crystal; symmetry; case; method; remark; volume [Å³ per atom]; measured
ordered In0.5Al0.5N; No. 166; biaxially strained by +2.4% in the (0001) plane; PET-OMAD-S+D3(BJ) (machine-learned potential); -; 10.6; -
β-cristobalite silica; No. 122; -; rigid-ion Morse (force field); doubtful; 17.0; SiO2 (P3221): volume = 12.57 Å³/atom (diffraction)
CaRu2S5O; No. 8; -; DFT (r2SCAN); -; 16.7; -
InAl4PAs4; No. 160; -0.75% [0001] uniaxial strain; DFT-PBEsol; -; 23.2; -
Ti2Au2Cu2InAl; No. 115; -; PET-OMat-S (machine-learned potential); -; 16.1; -
Cu3Co; No. 166; -; hybrid DFT (HSE06); -; 12.2; -
CrNi4; I4/m; -; PET-OMat-S (machine-learned potential); -; 10.8; -
Al4LaY; No. 216; -; DFT-PBEsol; -; 20.9; -
Mn2Rh2BiSb; P-4m2; -; SevenNet-l3i5 (machine-learned potential); -; 19.7; -
PdPtS2; I4122; -; PET-OMAD-S (machine-learned potential); -; 18.3; -
ordered In0.5Ga0.5Se; No. 156; external pressure of 2 GPa; r2SCAN+D4; -; 25.5; -
BaCaGa4O8; No. 44; external pressure of 20 GPa; PET-OMAD-S (machine-learned potential); -; 11.8; BaCaGa4O8 (Imm2) at ambient pressure: volume = 14.01 Å³/atom (293 K, diffraction)
BaRhCoAs2; No. 22; -; DFT (LDA); -; 19.4; -
In3AlP2As2; No. 38; -; hybrid DFT (HSE06); -; 25.6; -
GaInS3; No. 36; -; r2SCAN+D3(BJ); -; 22.3; -
Heusler TiCo2Al; -; -1% [110] uniaxial strain; DFT-PBEsol; -; 11.9; -